Calculated properties

[r2SCAN+D3(BJ)] bismuth aluminum selenide (Bi₃AlSe₆) in R3m, No. 160: calculated smallest direct gap = 0.928 eV
[HISS] sodium silver chloride (NaAgCl₆) in R3̄, No. 148: calculated smallest direct gap = 1.585 eV
[HISS+SOC] AuLa₂LiO₂Se₂ in P4̄m2, No. 115: calculated smallest direct gap = 2.444 eV
[GW (G0W0 from r2SCAN)] Al₄As₄InP in R3m, No. 160, (0001) biaxial strain, ε = +1%: calculated smallest direct gap = 1.890 eV
[r2SCAN+D3(BJ)] Sb2Se2Te in R3m, -3% uniaxial strain along [0001]: calculated smallest direct gap = 0.401 eV
[GW (G0W0 from r2SCAN)] ordered Ga₀.₂₅Al₀.₇₅N in P4̄m2, No. 115, (100) biaxial strain, ε = -1%: calculated smallest direct gap = 4.807 eV [experiment: Ga0.25Al0.75N (alloy, wurtzite, P63mc): band gap 5.25 eV (film, 300 K, deep-UV photoluminescence)]
[HISS] zinc oxide (ZnO), uniaxial [112̄0] strain of -1%: calculated smallest direct gap = 3.460 eV, energy relative to the unstrained cell = 0.531 meV/atom, uniaxial stress, positive in tension = -1.447 GPa [experiment: unstrained ZnO (wurtzite, P63mc): band gap 3.37 eV]
[PBE0-1/3] AlGaSSe₂ in Cc, No. 9, (001) biaxial strain, ε = -3%: calculated smallest direct gap = 4.585 eV, energy relative to the unstrained cell = 12.27 meV/atom, mean in-plane stress, positive in tension = -2.963 GPa
[CAM-B3LYP] ordered HgS₀.₈Te₀.₂ in P3m1, No. 156: calculated smallest direct gap = 1.630 eV
[LAK] barium zinc phosphide (Ba₃Zn₂P₄) in C2/m, No. 12 (remark: doubtful: the gap is so narrow that the bands may be crossed or inverted): calculated smallest direct gap = 0.160 eV
[evGW0@r2SCAN] yttrium thallium tin iodide (YTlSnI₆) in P312, No. 149: calculated smallest direct gap = 4.335 eV
[optB88-vdW] ordered Ga₀.₈Al₀.₂N in I4̄m2, No. 119: calculated smallest direct gap = 1.847 eV [experiment: Ga0.8Al0.2N (alloy, wurtzite, P63mc): band gap 3.88 eV (film, 295 K, optical transmission)]
[HISS] copper indium aluminum sulfide (Cu₂InAlS₄) in I4̄2m, No. 121, uniaxial [001] strain of -4.5%: calculated smallest direct gap = 2.362 eV, energy relative to the unstrained cell = 7.055 meV/atom, uniaxial stress, positive in tension = -2.437 GPa
[DFT (r2SCAN)] CdHe2TiF6 in Fm-3m: calculated smallest direct gap = 5.376 eV
[HSEsol] cesium magnesium zinc arsenide (CsMg₂Zn₂As₃) in Pmmm, No. 47: calculated smallest direct gap = 1.394 eV
[hybrid DFT (HSE06)] Al3BP3As in Pmm2, -1% biaxial strain in the (001) plane: calculated smallest direct gap = 1.505 eV